First-principles data

CaMg2Cu4 (space group I4/mcm); SevenNet-0 (machine-learned potential); energy of formation -0.1 eV per atom
KLaSSe (space group R3m); HSE06; energy of formation -2.1 eV per atom
VSnSSe3 (space group Pm); HSE06+D3(BJ) (remark: doubtful: it includes the strain energy of another functional's geometry); energy of formation -0.6 eV per atom
Co2Cu5 (space group Immm); PBEsol; energy of formation 0.2 eV per atom
Sr2PtIn6 (space group P-3m1); PET-OMAD-S (machine-learned potential); energy of formation -0.5 eV per atom
CaSe2O5 (calcium diselenite) (space group C2/c); MACE-MPA-0 (machine-learned potential); energy of formation -1.6 eV per atom
Pd3S (space group Cmcm); r2SCAN; energy of formation -0.3 eV per atom
Ta4TiPt3 (space group Cmmm); LAK (remark: doubtful: it includes the strain energy of another functional's geometry); energy of formation -0.5 eV per atom
Ni7PtAl4 (space group Pm); vdW-DF2 (remark: doubtful: it includes the strain energy of another functional's geometry); energy of formation -0.5 eV per atom
YB2C2 (space group I4/mcm); PBEsol; energy of formation -0.5 eV per atom
HgZn2S2Se (space group P3m1); PET-MAD-S 1.6+D3(BJ) (machine-learned potential); energy of formation -0.7 eV per atom
In2Al4Te5Se (space group Cm); rev-vdW-DF2; energy of formation -0.4 eV per atom
Zn4Sn3SiP8 (space group C2); r2SCAN; energy of formation -0.3 eV per atom
Pb2HgF6 (space group Immm); PBEsol; energy of formation -2.0 eV per atom
Ti4Fe4CoIr3In4 (space group P-43m); OFR2 (remark: doubtful: it includes the strain energy of another functional's geometry); energy of formation -0.3 eV per atom
CsRb2Au3SbAs (space group R3m); r2SCAN+D3(BJ) (remark: doubtful: it includes the strain energy of another functional's geometry); energy of formation -0.6 eV per atom
RuPd5GeSi2 (space group Amm2); rev-vdW-DF2 (remark: doubtful: it includes the strain energy of another functional's geometry); energy of formation -0.4 eV per atom
Pb4Sb2O (space group I4mm); r2SCAN; energy of formation -0.3 eV per atom
TiNbSi4 (space group C2/m); SCAN+rVV10 (remark: doubtful: it includes the strain energy of another functional's geometry); energy of formation -0.5 eV per atom
Cu5Au3In (space group Imm2); LDA (remark: doubtful: it includes the strain energy of another functional's geometry); energy of formation 0.0 eV per atom
Y3RuIn3Ge2 (space group P-62m); PBEsol; energy of formation -0.7 eV per atom
In5AlN3As3 (space group P31m); PBEsol; energy of formation 0.0 eV per atom
Hf2SiGeO8 (space group I-4m2); MACE-MPA-0 (machine-learned potential); energy of formation -3.1 eV per atom
Ta3Nb2VC6 (space group C2/m); PBEsol; energy of formation -0.6 eV per atom
Pt3Te2Se (space group R32); PET-MAD-S 1.6 (machine-learned potential); energy of formation -0.1 eV per atom
MgSc6Ir5 (space group Immm); PBEsol; energy of formation -0.9 eV per atom
HfZr2TiTe8 (space group P2/m), isolated sheet, 1 monolayer; vdW-DF-C09 (remark: doubtful: it includes the strain energy of another functional's geometry); energy of formation -0.7 eV per atom
Cs2TcBr6 (space group Fm-3m); optB88-vdW (remark: doubtful: it includes the strain energy of another functional's geometry); energy of formation -1.4 eV per atom
VIrGa (space group P-62m); PBEsol; energy of formation -0.5 eV per atom
HfZrSi4 (space group P-1); vdW-DF2; energy of formation -0.3 eV per atom
Ti8SnGeN4O2 (space group Imm2); MACE-MPA-0 (machine-learned potential); energy of formation -1.7 eV per atom
CaNb2O6 (calcium metaniobate) (space group C2/m); PBEsol; energy of formation -2.9 eV per atom [experiment: CaNb2O6 (Pbcn): formation enthalpy = -2664 kJ/mol (powder, 298.15 K)]